Ta4GaC2As (space group P-6m2) was studied in hybrid DFT (HSE06), where its mean atomic volume equals 14.1 Å³ per atom.

Within hybrid DFT (HSE06), calcium diazenide (space group I4/mmm) is found to have a calculated band gap Eg of 0.00 eV.

Experiment gives Ta2O5 (Amm2) a band gap of 4.0 eV (powder, diffuse reflectance). Within r2SCAN+D3(BJ)-ATM, tantala (space group Cmmm) is found to have a calculated smallest direct gap of 3.334 eV.

ZrTa3Zn2 (space group Fmm2) was studied in optB88-vdW, where its mean density of states in a window of roughly ±0.2 eV centred on EF equals 0.843 states/eV per atom.

InGa2AsSb2 (space group P3m1) (biaxially strained by -4.5% in the (10-10) plane) was studied in DFT (LDA), where its mean density of states in a window of roughly ±0.2 eV centred on EF equals 0.082 states/eV per atom.

Within DFT (LDA), SrNiSO6 (space group P312) is found to have a CBM effective mass of 2.85 mₑ.

Within rev-vdW-DF2, MgLaAg2Zn2 (space group P-3m1) is found to have a mean density of states in a window of roughly ±0.2 eV centred on EF of 0.676 states/eV per atom.

Within DFT-PBEsol, Sc3InN4 (space group Pm-3m) (uniaxial strain ε = -2% along [111]) is found to have a mean atomic volume of 11.4 Å³ per atom.